Calculated properties

Formula & Space group & System & Functional & Result & observed \\
\hline
ScZn3 & P63/mmc & - & GGA-PBE & density of states within about 0.4 eV of the Fermi level 0.487 states/eV per atom & - \\
RuCoSi$_4$ & No. 123 & - & r2SCAN meta-GGA & density of states within about 0.4 eV of the Fermi level 0.381 states/eV per atom; highest zone-centre vibration of the computed cell 442.5 cm⁻¹ & - \\
NiCaH$_3$ & No. 166 & - & GGA-PBEsol & density of states within about 0.4 eV of the Fermi level 0.167 states/eV per atom & - \\
Al$_2$PAs & No. 166 & neutral Vac$_{\mathrm{Al}}$, calculated in a cell of 52 atoms & PBE+D3(BJ) & density of states within about 0.4 eV of the Fermi level 0.356 states/eV per atom & - \\
Fe$_6$TiGe$_6$ & No. 191 & - & r2SCAN meta-GGA & density of states within about 0.4 eV of the Fermi level 0.474 states/eV per atom; spin polarisation near the Fermi level -16.03 %; largest spin moment on one atom 2.442 μB & ordered moment 1.68 μB (for Fe, 2 K, powder neutron diffraction) \\
Si2CGe & P3m1 & neutral C vacancy, 36-atom cell & GGA-PBE & density of states within about 0.4 eV of the Fermi level 0.191 states/eV per atom & - \\
LaIr3B2 & P6/mmm & - & WC & density of states within about 0.4 eV of the Fermi level 0.397 states/eV per atom & - \\
tantalum trialuminide (TaAl$_3$) & No. 221 & Cu$_{\mathrm{Al}}$, sublattice concentration 1/24 & GGA-PBE & density of states within about 0.4 eV of the Fermi level 0.545 states/eV per atom & - \\